Computed values

With PBEsol, we obtain for NaCuGaBO4 (space group I-4) a bulk modulus K of 133 GPa.
With PBEsol, we obtain for orthorhombic ZrTiV2N4 (space group Pmmm, no. 47) a ΔEf of -1.46 eV atom⁻¹.
With HSE06, we obtain for tetragonal SrLa2Ga3 (space group P4/mmm, no. 123) a N(E) within ~0.2 eV of EF of 0.418 states/eV per atom.
With HSE06, we obtain for orthorhombic Ti3NiPd2Ge3 (space group Amm2, no. 38) a bulk modulus K of 169 GPa.
With SG4, we obtain for monoclinic W3VN4 (space group Pm, no. 6) a N(E) within ~0.2 eV of EF of 0.572 states/eV per atom.
Calculations on triclinic RuAs4 (space group P-1, no. 2) with HSE06 yield a volume of 18.8 Å³/atom.
With HSE06, we obtain for Ba2Mg2SiGe (space group Pmc21) a volume of 28.1 Å³/atom.
Calculations on rhombohedral MgSbO3 (space group R-3, no. 148) with TASK yield a directional harmonic mean hole mass ⟨1/mh*⟩⁻¹ of 2.030 m_0.
With r²SCAN, we obtain for orthorhombic ordered Hg0.25Mg0.75Te (space group Amm2, no. 38) (remark: without LO-TO splitting) a highest optical phonon frequency at Γ of 279 cm^-1.
Calculations on cubic V2CrFe (space group Fm-3m, no. 225) with r²SCAN (remark: without LO-TO splitting) yield a highest optical phonon frequency at Γ of 310 cm^-1.
In experiments on CsNO3 (P31), the volume is 17.70 Å³/atom (diffraction). Calculations on orthorhombic CsNO3 (space group Pmmn, no. 59) with SOGGA yield a volume of 17.2 Å³/atom.
Calculations on monoclinic W2ReS5Te (space group Cm, no. 8) with rev-vdW-DF2 (remark: doubtful: it includes the strain energy of another functional's geometry) yield a ΔEf of -0.64 eV atom⁻¹.
With MACE-MPA-0 (machine-learned potential), we obtain for rhombohedral ordered Sn0.2Ge0.1Si0.7 (space group R3m, no. 160) (remark: without LO-TO splitting) a highest optical phonon frequency at Γ of 413 cm^-1.
Calculations on trigonal La2Zn3 (space group P-3m1, no. 164) with PBEsol yield a ρ(300 K) of 82.0 micro-ohm cm.
Calculations on orthorhombic ScAgHfS4 (space group Imma, no. 74) with r2SCAN+rVV10 yield a CBM effective mass of 0.33 m_0.
Calculations on tetragonal MgIn2GeN4 (space group I-42m, no. 121) with r²SCAN yield a ΔEf of -0.38 eV atom⁻¹.